First-principles data

1. Ga$_{3}$AlTeSe$_{3}$ in No. 156: CHGNet 0.3.0+D3(BJ) (machine-learned potential) volume 25.0 Å³ per atom
2. K$_{2}$InBiCl$_{6}$ in No. 146: DFT-HSE06 volume 34.9 Å³ per atom
3. RbBrF$_{2}$ in No. 166: DFT-PBEsol volume 27.0 Å³ per atom
4. Au$_{2}$GaAsSe$_{4}$ in No. 82: DFT-r2SCAN volume 26.0 Å³ per atom
5. Pb2Cd3SeTe4 in Immm: SevenNet-0 (machine-learned potential) volume 30.5 Å³ per atom
6. SnCl$_{2}$F in No. 139: AM05 volume 30.3 Å³ per atom
7. Cd$_{3}$Mg$_{5}$S$_{4}$Se$_{4}$ in No. 156: DFT-PBEsol volume 25.1 Å³ per atom
8. CaMgZn$_{2}$Se$_{4}$ in No. 38: MACE-MPA-0 (machine-learned potential) volume 28.9 Å³ per atom
9. K$_{6}$Fe$_{2}$O$_{5}$ in No. 8, under uniaxial strain of -0.8% in the [001] direction: DFT-HSE06 volume 20.3 Å³ per atom
10. orthorhombic BeHgZn3S5 in No. 44: PET-OMAD-S (machine-learned potential) volume 19.2 Å³ per atom
11. Li2GaMnSe4 in P2/m, spins ferromagnetic: DFT-PBEsol volume 18.5 Å³ per atom
12. CsTlAg2Br4 in I222: DFT-PBEsol volume 34.0 Å³ per atom
13. Ti4PbC2Se in P-6m2: DFT-r2SCAN volume 14.6 Å³ per atom
14. ilmenite-type manganese metagermanate in No. 148: SevenNet-0 (machine-learned potential) volume 10.9 Å³ per atom [expt.: MnGeO3 (Pbca): volume 12.07 Å³/atom (diffraction)]
15. EuCuTeF in No. 129: DFT-r2SCAN volume 20.2 Å³ per atom
16. Cd$_{4}$SnS$_{5}$ in No. 166: DFT (LDA) volume 20.2 Å³ per atom
17. infinite-layer LaNiO$_{2}$, under 15 GPa pressure: PBEsol+U volume 11.7 Å³ per atom
18. CO$_{2}$ (carbon dioxide) in No. 60: PET-MAD-S 1.6+D3(BJ) (machine-learned potential) volume 14.5 Å³ per atom [expt.: CO2 (Pa-3): volume 14.82 Å³/atom (150 K, diffraction)]
19. Fe$_{2}$CoMn$_{3}$ in No. 10: DFT-r2SCAN (remark: not the ground state; doubtful) volume 10.1 Å³ per atom
20. InScZnO4 in R3m, -1% biaxial strain in the (0001) plane: PET-OMAD-S (machine-learned potential) volume 12.4 Å³ per atom
21. CaF2-type nickel disilicide, biaxial ε$_{∥}$ = +1.5%, (001) plane: DFT-PBEsol volume 13.2 Å³ per atom [expt.: unstrained NiSi2 (Fm-3m): volume 13.17 Å³/atom (diffraction)]
22. V$_{4}$CrCo$_{3}$ in No. 123: SevenNet-l3i5 (machine-learned potential) volume 12.1 Å³ per atom
23. ZrGeO4 in R-3m: DFT-r2SCAN volume 10.0 Å³ per atom [expt.: ZrGeO4 (I41/a): volume 10.41 Å³/atom (diffraction)]
24. Y$_{3}$Sc$_{3}$Al$_{2}$N$_{8}$ in No. 160, under uniaxial strain of +0.75% in the [1-100] direction: DFT-r2SCAN volume 11.8 Å³ per atom